Calculated properties

Crystal; Symmetry; System; Functional; Remark; Result; lab value
NbTi2Si2C5; P3m1; neutral C-on-Si antisite (site 1 of 2), 30-atom cell, from the pure elements; PBEsol; -; energy of formation 4.09 eV; -
epsilon-TiO; -; Pd_{Ti} (6-fold site), 1-in-18 replacement; GFN1-xTB (tight binding); -; D(E) averaged from about 0.4 eV below to about 0.4 eV above EF 1.387 states/eV per atom; -
Ga2Pd3Hf; No. 164; -; HSEsol; -; D(E) averaged from about 0.4 eV below to about 0.4 eV above EF 0.345 states/eV per atom; -
YClBr2; No. 12; 2D slab, thickness of 3 layers; HSE06+D3(BJ); -; theoretical smallest direct gap 5.205 eV; -
MnIr4; I4/m; (110) surface, 4.2 Å film; PBEsol+DMFT; not the ground state; "largest lasting magnetic moment of any d shell in the paramagnetic regime 3.285 Bohr magnetons; instantaneous d-shell moment (maximum over sites) 3.517 Bohr magnetons"; -
HgGeSe(110) surface; No. 31; slab thickness = 16.6 Å; PBEsol; -; CBM depth below vacuum 4.55 eV; -
Y6As2PS3; No. 2; -; r2SCAN+SOC; -; D(E) averaged from about 0.4 eV below to about 0.4 eV above EF 0.309 states/eV per atom; -
ordered Al0.625In0.375Sb0.5As0.5; No. 8; -; PBEsol; -; enthalpy of formation -0.04 eV/atom; -
ordered In0.5Ga0.5As0.75Sb0.25; No. 42; Si_{Sb}, 1-in-4 replacement; LDA; doubtful: it includes the strain energy of another functional's geometry; substitution energy E_sub 0.94 eV; -
TaTl2Cl6; No. 164; -; r2SCAN; -; theoretical energy band gap 0.00 eV; -
PrAsTe; No. 62; -; PBEsol; -; mean atomic volume 25.8 Å3/atom; volume = 26.90 Å³/atom (153 K, diffraction)
Al2Ti; No. 59; neutral H_{i}, 24-atom supercell; PBEsol; -; D(E) averaged from about 0.4 eV below to about 0.4 eV above EF 0.683 states/eV per atom; -
tetragonal MoBaO4; -; Co_{Mo}, 1-in-4 replacement; WC; doubtful: it includes the strain energy of another functional's geometry; substitution energy E_sub 7.80 eV; -
ZnNi2ScY; No. 44; -; MACE-MPA-0 (machine-learned potential); -; lowest optical phonon frequency at Γ (imaginary shown as negative) 106.9 cm⁻¹; -
InZnCa(10-10) surface; No. 189; slab thickness = 12.6 Å; r2SCAN; -; "mean NN distance 2.949 Å; geometric slab thickness excluding atomic radii 11.50 Å; shortest nearest-neighbor distance 2.796 Å"; -
Pd4PtFe5(110) surface; No. 123; slab thickness = 7.6 Å; HSE06; -; theoretical energy band gap 0.00 eV; -
Mg3Y3IrZn2; P-62m; (10-10) surface, 18.5 Å film; mTASK; -; work function Φ 2.45 eV; -
BaCaZnIn; F-43m; neutral Ba-on-Ca antisite, 32-atom cell; PBEsol; -; D(E) averaged from about 0.4 eV below to about 0.4 eV above EF 0.704 states/eV per atom; -
PtSi2; No. 58; Al_{Si}, 1-in-16 replacement; r2SCAN+SOC; -; D(E) averaged from about 0.4 eV below to about 0.4 eV above EF 0.320 states/eV per atom; -
CrIn2ScO6; No. 146; Ga_{In} (site 2 of 2), 1-in-8 replacement; HSE06; -; "theoretical widest gap in the density of states around EF 3.648 eV; theoretical energy gap between occupied and unoccupied states 3.648 eV; total magnetization of the cell 12 Bohr magnetons; largest local spin magnetic moment μ_spin 2.625 Bohr magnetons"; -
Sr3Ag8In3; C2/m; neutral In-on-Ag antisite (6-fold site), 28-atom cell, from the pure elements; r2SCAN+SOC; doubtful: it includes the strain energy of another functional's geometry; energy of formation -0.40 eV; -
AgCuZn2; I-4m2; (100) surface, 3.7 Å film; r2SCAN; -; surface energy σ 1.21 J/m2; -
In2GaAs2Sb; I-4m2; (100) surface, 6.4 Å film; PBEsol; doubtful: the gap is so narrow that the bands may be crossed or inverted; theoretical smallest direct gap 0.346 eV; -
Cs2SeS2; Cmc21; neutral Cs interstitial, 40-atom cell; r2SCAN; -; "theoretical widest gap in the density of states around EF 1.327 eV; theoretical energy gap between occupied and unoccupied states 0.000 eV"; -